DFT results

When CuGaO2 (R-3m) is measured, the density is 6.034 g/cm³ (X-ray). According to r2SCAN, 2H-copper(I) gallium oxide in P63/mmc has a lattice constant a of 2.966 Å, a lattice constant c of 11.43 Å, a density of 6.302 g/cm³, a mean distance to the nearest neighbour of 1.884 Å and a shortest distance from Cu to another atom of 1.850 Å.
According to rVV10, trigonal WZr2S2Se4 in P3m1 has an energy of formation of -1.01 eV per atom.
According to r2SCAN, monoclinic La6SbPSe4 in C2/m has an energy of formation of -2.08 eV per atom.
According to PBEsol, monoclinic ordered Hf0.5Zr0.5Si2C3 in Cm has an energy of formation of -0.07 eV per atom.
At the r2SCAN level, orthorhombic B6N5P in Pmm2 shows a lattice constant a of 2.668 Å, a lattice constant b of 8.091 Å, a lattice constant c of 3.769 Å, a density of 3.385 g/cm³ and a mean distance to the nearest neighbour of 1.603 Å.
At the LDA level, rhombohedral Cu2BaSi in R-3m shows a volume of 20.0 Å³ per atom.
According to LDA, cubic HfGe in Fm-3m has a volume of 18.9 Å³ per atom.
According to MS0, Ti2NbGe3 in P-6m2 has a density of states within about 0.2 eV of the Fermi level of 0.501 states/eV per atom.
At the HISS level, cubic ordered Ba0.25Sr0.75O in Pm-3m (-1% biaxial strain in the (001) plane) shows a calculated smallest direct gap of 4.457 eV, an energy relative to the unstrained cell of 2.251 meV/atom and a mean in-plane stress, positive in tension of -2.048 GPa.
Measurements on unstrained Cu2Sc2Ba3O5S2 (I4/mmm) find a band gap of 3.24 eV (powder, diffuse reflectance). At the HSE06 level, tetragonal Cu2Sc2Ba3O5S2 in I4/mmm (-0.75% uniaxial strain along [001]) shows a calculated smallest direct gap of 2.985 eV.
At the rVV10 level, rhombohedral Pt3STe4Se in R3 shows a density of states within about 0.4 eV of the Fermi level of 0.371 states/eV per atom, a shear modulus (Hill average) of 28.55 GPa, a Young's modulus (Hill average) of 72.85 GPa, an elastic constant C11 of 142.8 GPa, an elastic constant C12 of 49.35 GPa and an elastic constant C13 of 34.81 GPa.
At the MACE-MPA-0 (machine-learned potential) level, monoclinic ordered In0.75Ga0.25P0.75As0.25 in Cm (remark: without LO-TO splitting) shows a top optical phonon of 327 cm⁻¹.
At the PBEsol level, LiSiNO in Pmmn shows a lowest optical phonon at the zone centre (negative if imaginary) of 230.8 cm⁻¹, a mean electronic relative permittivity of 4.138 and a long-wavelength refractive index (mean over directions) of 2.034.
According to BEEF-vdW, orthorhombic Mg3STe2 in Imm2 has an energy of formation of -1.07 eV per atom.
At the MACE-MPA-0 (machine-learned potential) level, LaSb2O4Br in P4/mmm shows an energy of formation of -2.08 eV per atom.
According to r2SCAN, orthorhombic PdTa2 in Fmmm has a lattice constant a of 3.643 Å, a lattice constant b of 4.289 Å, a lattice constant c of 12.86 Å, a density of 15.49 g/cm³ and a mean distance to the nearest neighbour of 2.779 Å.